Calculated properties

moschelite (mercurous iodide), at 3 GPa by vdW-DF-cx → direction-averaged hole mass mh (harmonic mean) 0.350 mₑ
LaSb5O12 (#166) by CHGNet 0.3.0+D3(BJ) (machine-learned potential) → volume 14.0 Å^3/atom [measured: volume = 13.96 Å³/atom (293 K, diffraction)]
Ba2ZrTiO6 (#25), -3% biaxial strain in the (001) plane by PBEsol → volume 13.5 Å^3/atom
Hf6TaSi7 (#12) by PBE → volumetric mass density 9.114 g/cm^3, mean NN distance 2.641 Å, lattice constant a 12.50 Å, lattice constant b 3.763 Å, length of lattice vector c 11.28 Å, β angle of the conventional unit cell 95.70 deg